Crystal, Symmetry, Functional, Remark, Result, measured
Ba2Co2O5, Pmma, r2SCAN+U, -, formation energy -1.97 eV per atom, -
NbCrF6, No. 2, r2SCAN+U, the magnetic order is undecided, largest atomic moment 3.12 μB; magnetisation 0.00 T; lead of parallel spins over the best other order -0.9 meV per magnetic atom, -
tetragonal thallium indium telluride, No. 140, r2SCAN, -, volume 34.1 Å³ per atom, volume = 32.28 Å³/atom (diffraction)
Ba2PbO6H6, No. 148, HSE06, -, calculated band gap 3.98 eV, -